formula	symmetry	case	functional	result	measured
MoV	Pmmn	vanadium-site Ta (Ta_V) (next to 8 Mo and 6 V), 12.5% Ta	DFT-r2SCAN	lattice constant a 3.100 angstrom; length of lattice vector b 4.405 angstrom; c-axis lattice parameter 8.622 angstrom; average distance from the dopant site to its 14 nearest neighbors 2.872 angstrom; lattice volume change on a per-atom basis 2.274 %	-
BiY2Te	R-3m	-	DFT-r2SCAN	lattice constant a 4.421 angstrom; c-axis lattice parameter 21.61 angstrom	-
wurtz-stannite CdCu2SiSe4	-	Cd-site Ru (Ru_Cd), 1 in 4	DFT-r2SCAN	lattice constant a 8.113 angstrom; length of lattice vector b 6.698 angstrom; c-axis lattice parameter 6.466 angstrom; average distance from the dopant site to its 4 nearest neighbors 2.442 angstrom; lattice volume change on a per-atom basis -2.016 %	-
VTe5	-	sheet	DFT-r2SCAN	lattice constant a 3.934 angstrom; length of lattice vector b 13.64 angstrom; geometric thickness (center to center of the outermost atoms) 5.029 angstrom	-
In2Al5P4As3	R3m	-	DFT-r2SCAN	lattice constant a 4.011 angstrom; c-axis lattice parameter 69.20 angstrom	-
HgCd2STe2	I-4m2	S-site Br (Br_S), 1 in 5	DFT-r2SCAN	lattice constant a 4.565 angstrom; c-axis lattice parameter 18.86 angstrom; average distance from the dopant site to its 4 nearest neighbors 2.996 angstrom; lattice volume change on a per-atom basis 3.133 %	-
Zr3Hf2N5	I4/mmm	-	DFT-r2SCAN	lattice constant a 3.226 angstrom; c-axis lattice parameter 22.81 angstrom	-
Pt2NiCu9	P-3m1	Fe substituting for Pt, 1 in 6	DFT-PBEsol	lattice constant a 5.118 angstrom; c-axis lattice parameter 6.265 angstrom; average distance from the dopant site to its 12 nearest neighbors 2.538 angstrom; lattice volume change on a per-atom basis -0.749 %	-
alpha-TeVO4	P21/c	-	DFT-r2SCAN	lattice constant a 5.110 angstrom; length of lattice vector b 4.938 angstrom; c-axis lattice parameter 12.67 angstrom; density ρ 5.244 g/cc; average nearest-neighbour interatomic distance 1.837 angstrom; interaxial angle β in the conventional cell 106.1 °	a = 4.34, b = 13.494, c = 5.445 Å (monoclinic beta, 10 K, synchrotron powder XRD, on the paper's own axes)
CoFe7B4	Amm2	-	DFT-r2SCAN	lattice constant a 7.181 angstrom; length of lattice vector b 4.218 angstrom; c-axis lattice parameter 7.189 angstrom	-
LaTa2Ir2	I4/mmm	Mn substituting for Ir, 1 in 10	DFT-r2SCAN	lattice constant a 4.440 angstrom; c-axis lattice parameter 10.64 angstrom; average distance from the dopant site to its 5 nearest neighbors 2.528 angstrom; lattice volume change on a per-atom basis -1.251 %	-
Ag2BaSiSe2Te2	Fmm2	-	DFT-r2SCAN	lattice constant a 10.14 angstrom; length of lattice vector b 10.72 angstrom; c-axis lattice parameter 8.627 angstrom	-
TlPr3	Pm-3m	-	DFT-PBEsol	lattice constant a 4.721 angstrom	a = 4.926 Å (diffraction)
bismuth orthotantalate	Pnc2	-	DFT-HSE06	lattice constant a 5.446 angstrom; length of lattice vector b 5.277 angstrom; c-axis lattice parameter 5.739 angstrom	-
Hf2CSb	R-3m	-	DFT-r2SCAN	lattice constant a 3.436 angstrom; c-axis lattice parameter 20.65 angstrom; density ρ 11.58 g/cc; average nearest-neighbour interatomic distance 2.481 angstrom; minimum nearest-neighbour distance 2.302 angstrom	-
Zn6HgS5Se2	Cm	-	DFT-r2SCAN	lattice constant a 6.749 angstrom; length of lattice vector b 3.897 angstrom; c-axis lattice parameter 22.73 angstrom	-
Cr5Te6Se2	C2/m	-	DFT-r2SCAN	lattice constant a 12.36 angstrom; length of lattice vector b 7.805 angstrom; c-axis lattice parameter 8.994 angstrom	-
Al4Ga3CuBa2	C222	Ga-site Si (Si_Ga) (5-fold site), 1 in 9	DFT-r2SCAN	lattice constant a 6.323 angstrom; length of lattice vector b 6.329 angstrom; c-axis lattice parameter 11.00 angstrom; average distance from the dopant site to its 5 nearest neighbors 2.665 angstrom; lattice volume change on a per-atom basis -0.570 %	-
elemental barium	-	(0001) film, about 14 Å thick	DFT-PBEsol	lattice constant a 4.348 angstrom; average nearest-neighbour interatomic distance 4.311 angstrom; geometric thickness (center to center of the outermost atoms) 10.54 angstrom	-
ZnSrSb2	P4/nmm	Sr-site Y (Y_Sr), 1 in 8	DFT-r2SCAN	lattice constant a 4.407 angstrom; c-axis lattice parameter 11.34 angstrom; average distance from the dopant site to its 12 nearest neighbors 3.496 angstrom; lattice volume change on a per-atom basis -1.702 %	-
Sc3Co2Pd	P4/mmm	Al substituting for Co, 1 in 8	DFT-r2SCAN	lattice constant a 3.215 angstrom; c-axis lattice parameter 9.675 angstrom; average distance from the dopant site to its 8 nearest neighbors 2.817 angstrom; lattice volume change on a per-atom basis 2.054 %	-
Al2In3As3Sb2	Imm2	-	DFT-HSE06	lattice constant a 4.334 angstrom; length of lattice vector b 4.334 angstrom; c-axis lattice parameter 30.47 angstrom; density ρ 5.029 g/cc; average nearest-neighbour interatomic distance 2.611 angstrom; minimum nearest-neighbour distance 2.518 angstrom	-
Lu2GeSiO7	Cm	-	DFT-HSE06	lattice constant a 6.817 angstrom; length of lattice vector b 8.958 angstrom; c-axis lattice parameter 4.844 angstrom	-
Ba3NF3	P21/m	-	DFT-HSE06	lattice constant a 7.627 angstrom; length of lattice vector b 4.041 angstrom; c-axis lattice parameter 10.64 angstrom	-